Simulation summary

With r²SCAN, we obtain for HfNi₈ (I4/mmm, no. 139) a volume of 11.5 Å³/atom.
With HSE, we obtain for Sc3B2N5 (I-4m2) a volume of 10.4 Å³/atom.
Calculations on CH4N2O (P-421m) (at 3 GPa) with r²SCAN+D3(BJ) yield a volume of 7.8 Å³/atom. In experiments on CH4N2O (P-421m) at ambient pressure, the volume is 9.11 Å³/atom (293 K, diffraction).
With rVV10, we obtain for TiFe₄Ir (F4̄3m, no. 216) (-2.4% uniaxial strain along [001]) a volume of 12.5 Å³/atom.
With GGA-PBEsol, we obtain for CdSe (P4₂/mnm, no. 136) (+1.5% biaxial strain in the (100) plane) a volume of 28.8 Å³/atom. In the lab, unstrained CdSe (P63mc) shows a volume of 28.05 Å³/atom (diffraction).
With r²SCAN, we obtain for V₂Mn₃Co (R3̄m, no. 166) a volume of 11.4 Å³/atom.
Calculations on In₄SeS (Amm2, no. 38) (+1.5% biaxial strain in the (001) plane) with GGA-PBEsol yield a volume of 25.4 Å³/atom.
Calculations on Na₂CdBr₄ (Cmmm, no. 65) (-2.25% uniaxial strain along [001]) with HSE yield a volume of 29.8 Å³/atom.
Calculations on GaVSe₄ (P1̄, no. 2) with GGA-PBEsol yield a volume of 20.1 Å³/atom.
With GGA-PBEsol, we obtain for MnAc2O4 (I4/mmm) a volume of 14.3 Å³/atom.
Calculations on YPt₄Ag (F4̄3m, no. 216) with GGA-PBEsol yield a volume of 17.4 Å³/atom.
With WC, we obtain for Sr₂BiSbO₄BrCl (Pm, no. 6) (at 2 GPa) a volume of 20.9 Å³/atom.
With rVV10, we obtain for C₉H₅N (P1̄, no. 2) (at 0.5 GPa) (remark: doubtful: the cell isn't fully relaxed) a volume of 10.4 Å³/atom. Measurements on C9H5N (P-1) at ambient pressure find a volume of 11.57 Å³/atom (173 K, diffraction).
Calculations on CuAlTiSe₄ (I4̄, no. 82) with optB88-vdW yield a volume of 24.7 Å³/atom.
With MACE-MPA-0 (machine-learned potential), we obtain for Pb₅Hg₂Se₂Te₅ (R3m, no. 160) a volume of 32.4 Å³/atom.
With rev-vdW-DF2, we obtain for Sr4CaZn (P4/mmm) a volume of 42.1 Å³/atom.
With rVV10, we obtain for C₆H₉N₃S₂ (P2₁, no. 4) (+3% biaxial strain in the (001) plane) a volume of 12.2 Å³/atom.
With GGA-PBEsol, we obtain for Lu₂GeTe (I4̄2d, no. 122) a volume of 34.5 Å³/atom.
With r²SCAN+D3(BJ), we obtain for BrI (F4̄3m, no. 216) a volume of 49.6 Å³/atom.
Calculations on Ba₂Cu₂BiAs (Pmmn, no. 59) with r²SCAN yield a volume of 28.0 Å³/atom.
With LAK, we obtain for TaAlN (P4/nmm, no. 129) a volume of 13.4 Å³/atom.
With GGA-PBEsol, we obtain for B₅AlP₅As (P3m1, no. 156) (-3% uniaxial strain along [11-20]) a volume of 12.8 Å³/atom.
Calculations on InS2 (P-3m1) with HISS yield a volume of 20.6 Å³/atom.
Calculations on LiNa2F6 (P321) with SevenNet-l3i5 (machine-learned potential) (remark: doubtful: it relaxed to a cell whose proportions differ from the given one's by over 8%) yield a volume of 12.4 Å³/atom.